Computed values

DFT-LDA gives Al2CuSn [C2/m] (at 0.5 GPa) a near-Fermi-level density of states (DOS, window half-width ≈ 0.2 eV) of 0.399 states/eV per atom and an average band velocity magnitude at E_F of 10.37 10⁵ m/s.
MACE-MPA-0 (machine-learned potential) gives CaNi2Se4 [No. 227] an isotropic shear modulus μ (Hill approximation) of 9.68 GPa, a VRH Young's modulus of 27.56 GPa, a C11 of 63.33 GPa, a C12 of 59.28 GPa and a C44 of 23.44 GPa.
DFT (PBEsol) predicts that MnFePtPd [Pmmm] (remark: doubtful: the average over energy may be far from the value at the Fermi level itself, and can even change the other way) has a near-Fermi-level density of states (DOS, window half-width ≈ 0.4 eV) of 0.823 states/eV per atom.
DFT (PBE) gives PbSc2HfO6 [No. 123] a calculated electronic band gap of 0.88 eV.
r²SCAN+D4 predicts that trigonal Te [P3121] has a lowest optical-branch frequency at the BZ center (negative for an imaginary mode) of 86.88 1/cm.
DFT (PBEsol) gives Cs3CdCl5 [No. 140] (in the unit cell of Cs3ZnCl5) a CBM effective mass of 0.50 m₀.
DFT (PBEsol) predicts that CdZnGeO4 [No. 26] has a ρ of 6.998 g/cc, a mean distance to the closest neighbouring atom of 1.981 Å, a lattice constant a of 2.966 Å, a cell length b of 5.259 Å, a lattice parameter c of 9.567 Å and a ⟨d_NN⟩ (Ge site, 6-fold coordination) of 1.934 Å.
HSE06@PBE gives HfZrGe2O8 [No. 82] (under uniaxial strain of +1% in the [110] direction) a calculated electronic band gap of 5.83 eV.
DFT-LDA predicts that In2Ga2P3Sb [Amm2] (-2.4% uniaxial strain along [100]) has a calculated electronic band gap of 0.00 eV.
DFT (PBE) gives awaruite (Ni3Fe) a net spin moment of 1.18 μ_B/atom. When it is measured, the saturation moment per atom is 1.2 μB (Cu3Au type, ordered, approximate).
GFN1-xTB (tight binding) predicts that Al5NP4 [No. 44] has a compression modulus of 72 GPa.
PET-MAD-S 1.6 (machine-learned potential) gives RuAl [No. 198] an isotropic shear modulus μ (Hill approximation) of 82.09 GPa, a VRH Young's modulus of 214.7 GPa, a C11 of 298.1 GPa, a C12 of 130.2 GPa, a C44 of 80.89 GPa and a ν (Hill average) of 0.308. Experiment gives RuAl (Pm-3m) a shear modulus of 106 GPa (polycrystal, experimental column of Table 8) and a Poisson's ratio of 0.28 (polycrystal, experimental column of Table 8). Experiment gives RuAl (B2, Pm-3m) a Young's modulus of 267 GPa.
DFT (PBEsol) gives SrTiN2 [No. 129] (at 20 GPa) a lattice constant a of 3.732 Å, a lattice parameter c of 7.257 Å, a ρ of 5.374 g/cc and a mean distance to the closest neighbouring atom of 1.988 Å. Experimentally, SrTiN2 (P4/nmm) at ambient pressure has a = 3.882, c = 7.701 Å (powder, diffraction).
vdW-DF-cx gives CdZnSnO4 [No. 51] (+1.6% biaxial strain in (001), no Poisson relaxation) a strain energy per atom of 6.473 meV atom⁻¹ and a direction-averaged in-plane stress σ_ip (positive for tension) of 4.690 GPa.
DFT (PBEsol) predicts that BaVO2S [No. 25] has a near-Fermi-level density of states (DOS, window half-width ≈ 0.2 eV) of 0.409 states/eV per atom, a near-E_F spin polarization of 74.94 % and a highest spin magnetic moment among all atomic sites of 0.715 Bohr magnetons.
DFT (PBE) gives CsCl-type PbTe a ΔH_f of -0.17 eV atom⁻¹. As measured, PbTe (Fm-3m) has a formation enthalpy of -69.5 kJ/mol, or -0.36 eV/atom.
PET-OMAD-S (machine-learned potential) gives ScInSe3 [No. 119] (+1.5% equibiaxial strain in (001)) a volume of 26.4 A^3/atom.
MEAM (force field) predicts that MnNi2 [P-3m1] has an isotropic shear modulus μ (Hill approximation) of 69.52 GPa, a VRH Young's modulus of 182.9 GPa, a C11 of 284.8 GPa, a C12 of 123.6 GPa, a C13 of 101.9 GPa and a C33 of 265.1 GPa.
DFT (PBEsol) predicts that a sheet of PbZrBr6 (+1.5% biaxial strain in its plane) has a strain energy per atom of 1.212 meV atom⁻¹ and a mean in-plane 2D stress (positive = tensile) of 0.234 N/m.
r²SCAN+rVV10 gives Bi2Pd [No. 139] (under uniaxial strain of -3.6% in the [110] direction) a near-Fermi-level density of states (DOS, window half-width ≈ 0.2 eV) of 0.400 states/eV per atom, an average band velocity magnitude at E_F of 8.816 10⁵ m/s and a uniaxial tensile stress (negative in compression) of -1.720 GPa.
DFT (PBE) predicts that SrHfSb2Te2 [No. 99] (-2.25% equibiaxial strain in (100)) (remark: doubtful) has a strain energy per atom of 7.175 meV atom⁻¹.
optB88-vdW gives Pt4GeSi3 [No. 4] a near-Fermi-level density of states (DOS, window half-width ≈ 0.4 eV) of 0.289 states/eV per atom.
PBE0@PBE predicts that w-AlN has a calculated E_g^dir of 6.181 eV. Measurements on AlN (P63mc) find a band gap of 6.2 eV (wurtzite, 300 K, direct).
DFT (PBE) predicts that CaCdAsBr [Pmm2] (remark: without LO-TO splitting) has a maximum zone-center phonon frequency (no LO-TO splitting) of 235 1/cm.
EAM (force field) predicts that Co2PtNi2 [No. 160] (+2.4% equibiaxial strain in (0001)) has a strain energy per atom of 12.33 meV atom⁻¹ and a direction-averaged in-plane stress σ_ip (positive for tension) of 6.587 GPa.
DFT (PBE) predicts that FeCo2Si [Fm-3m] (+1% biaxial strain in the (001) plane) (remark: doubtful) has a near-Fermi-level density of states (DOS, window half-width ≈ 0.2 eV) of 0.757 states/eV per atom and a near-E_F spin polarization of -52.47 %.
DFT-LDA gives wurtzite AlP [No. 186] (-3.6% equibiaxial strain in (11-20)) a lowest optical-branch frequency at the BZ center (negative for an imaginary mode) of 86.59 1/cm.
SCAN predicts that PrVO3 [No. 221] has a net spin moment of 0.80 μ_B/atom.
revPBE gives Al2Ni [No. 164] a lowest optical-branch frequency at the BZ center (negative for an imaginary mode) of 166.4 1/cm.
DFT (PBEsol) gives KPtS6I [No. 149] a volume of 26.9 A^3/atom.
DFT (PBE) gives Li2PTaO6 [R3] a volume of 10.0 A^3/atom.
DFT-LDA predicts that rock-salt VO [No. 225] (in the unit cell of VN) has a near-Fermi-level density of states (DOS, window half-width ≈ 0.2 eV) of 1.039 states/eV per atom, an average band velocity magnitude at E_F of 4.895 10⁵ m/s and a highest spin magnetic moment among all atomic sites of 0.000 Bohr magnetons.